DFT results

compound; symmetry; lab value; functional; volume per atom [Å^3/atom]
PdPtCuAl; Fmmm, No. 69; -; DFT-PBEsol; 13.5
BaCrO₄; Cmcm, No. 63; BaCrO4 (Pnma): volume 15.38 Å³/atom (diffraction); DFT-r2SCAN; 18.0